First-principles data

With DFT (PBE), we obtain for MnRh2O4 (Fd-3m) (+6.75% shear strain between [001] and [110]) (remark: doubtful: differences from other cells or methods may come from unequal k-meshes, smearings or other settings) a max. atomic spin moment m_s of 3.764 μ_B.

With DFT (PBEsol), we obtain for MnCl2 (P-3m1) (on the lattice of TiCl2) a max. atomic spin moment m_s of 4.393 μ_B.

Calculations on HMnO2 (Pnma) (started as Pmc21) with r2SCAN meta-GGA (remark: not the ground state) yield a max. atomic spin moment m_s of 3.780 μ_B and a relative energy E_rel (reference: P21/c structure) of 2.02 meV atom⁻¹.

Calculations on CeB3C3 (#160) ((0001) in-plane biaxial strain of +3%) with r2SCAN meta-GGA yield a max. atomic spin moment m_s of 0.650 μ_B.

Calculations on a 2D sheet of Ge2CrWTe6 with r2SCAN meta-GGA yield a max. atomic spin moment m_s of 3.026 μ_B.

With DFT (PBE), we obtain for AlCr8Nb3 (#160) a max. atomic spin moment m_s of 0.000 μ_B.

Calculations on V2HgP4O14 (#2) (under biaxial strain of -3% in the (010) plane, other dimensions fixed) with AM05 yield a max. atomic spin moment m_s of 1.467 μ_B, an E_strain of 12.05 meV atom⁻¹ and a half-trace of the in-plane stress tensor (compression negative) of -5.711 GPa.

Calculations on AgV2O4 (#51) with PBE+U yield a max. atomic spin moment m_s of 1.860 μ_B.

With DFT (PBEsol), we obtain for NiK2O2 (#139) (under biaxial strain of -3% in the (001) plane, other dimensions fixed) a max. atomic spin moment m_s of 1.198 μ_B, an E_strain of 8.753 meV atom⁻¹ and a half-trace of the in-plane stress tensor (compression negative) of -2.400 GPa.

Calculations on Ni6Zr7B8 (#175) with DFT (PBE) yield a max. atomic spin moment m_s of 0.000 μ_B.

With r2SCAN meta-GGA, we obtain for NaAgCr3O7 (Fmmm) a max. atomic spin moment m_s of 2.420 μ_B.

With DFT-LDA, we obtain for FeZr2Se2S2 (#8) a max. atomic spin moment m_s of 2.408 μ_B.

With PBE+U, we obtain for Ni4Cr2Na5O12 (#2) a max. atomic spin moment m_s of 2.260 μ_B.

Calculations on Mn3Ti2O8 (#64) with r2SCAN meta-GGA yield a max. atomic spin moment m_s of 4.450 μ_B.

With DFT (PBEsol), we obtain for a 2D sheet of CrCl3 (same cell size and shape as CrBr3) a max. atomic spin moment m_s of 2.697 μ_B.

Calculations on VCuBr2F (P2/m) with rSCAN yield a max. atomic spin moment m_s of 2.563 μ_B.

With r2SCAN meta-GGA, we obtain for HfCoF6 (#67) a max. atomic spin moment m_s of 2.790 μ_B.

With DFT (PBE), we obtain for CrYO3 (#161) a max. atomic spin moment m_s of 2.640 μ_B. In experiments on CrYO3 (Pnma), the ordered moment is 2.96 μB (for Cr, 4.2 K).

With r2SCAN meta-GGA, we obtain for NiCuSi2O6 (#15) a max. atomic spin moment m_s of 1.720 μ_B.

Calculations on Pt2CoFe (#225) with DFT (PBEsol) (remark: not the ground state) yield a max. atomic spin moment m_s of 2.991 μ_B.

With DFT (PBEsol), we obtain for ZnCr2Se4 (Fd-3m) (-2.4% uniaxial strain along [111]) a max. atomic spin moment m_s of 3.176 μ_B. Experiment gives unstrained ZnCr2Se4 (Fd-3m) an ordered moment of 3 μB (for Cr, 4.2 K).

With DFT (PBE), we obtain for MnBiO3 (#146) (remark: not the ground state) a max. atomic spin moment m_s of 4.573 μ_B. In the lab, MnBiO3 (monoclinic perovskite, C2) shows an ordered moment of 3.2 μB (for Mn, 20 K, neutron powder diffraction).

With vdW-DF-C09, we obtain for Fe2MgO4 (#63) a max. atomic spin moment m_s of 3.464 μ_B. Experiment gives Fe2MgO4 (spinel, Fd-3m) an ordered moment of 2.48 μB (for Fe, Fe3+ on octahedral B site, 14 mol% Mg on A sites, neutron diffraction).

Calculations on Sr2ZrFeO6 (Fm-3m) with r2SCAN meta-GGA yield a max. atomic spin moment m_s of 1.756 μ_B.

With DFT (PBE), we obtain for AlMn2Hf3C5 (#194) a max. atomic spin moment m_s of 1.290 μ_B.

With r2SCAN meta-GGA, we obtain for CrCoLiF6 (#163) a max. atomic spin moment m_s of 2.890 μ_B.

With DFT (PBE), we obtain for cubic Co3O4 ((001) in-plane biaxial strain of -4.5%) a max. atomic spin moment m_s of 2.249 μ_B and a half-trace of the in-plane stress tensor (compression negative) of -14.21 GPa. Experimentally, unstrained Co3O4 (normal spinel, Fd-3m) has an ordered moment of 3.02 μB (for Co).

Calculations on MnNiC2O6 (R-3) with HSE03 yield a max. atomic spin moment m_s of 4.260 μ_B.

Calculations on FeLiS2 (#12) ((001) in-plane biaxial strain of +1.5%) with DFT (PBEsol) yield a max. atomic spin moment m_s of 0.914 μ_B, an E_strain of 3.924 meV atom⁻¹ and a half-trace of the in-plane stress tensor (compression negative) of 3.176 GPa.

With HSE06 hybrid DFT, we obtain for rhombohedral CrBr3 a max. atomic spin moment m_s of 2.958 μ_B. When it is measured, the ordered moment is 2.74 μB (rhombohedral layered, for Cr, 6 K, neutron powder diffraction).

With r2SCAN meta-GGA, we obtain for Sr2Cr3O8 (C2/m) a max. atomic spin moment m_s of 2.260 μ_B.

With DFT (PBE), we obtain for AlFeLa2O6 (#123) (remark: doubtful) a max. atomic spin moment m_s of 2.181 μ_B.